CaLa2Zn3 (space group P4/mmm)
functional: HSE06
calculated electronic band gap: 0.00 eV

ZnCN2 (space group R-3m)
functional: M05-2X
calculated electronic band gap: 6.44 eV
experimental value: ZnCN2 (I-42d): band gap 4.32 eV (indirect gap)

Zn2HgCdTeSe3 (space group Cm)
functional: HSE06
calculated electronic band gap: 1.11 eV

TiTe (space group Pnma)
functional: PBEsol
calculated electronic band gap: 0.00 eV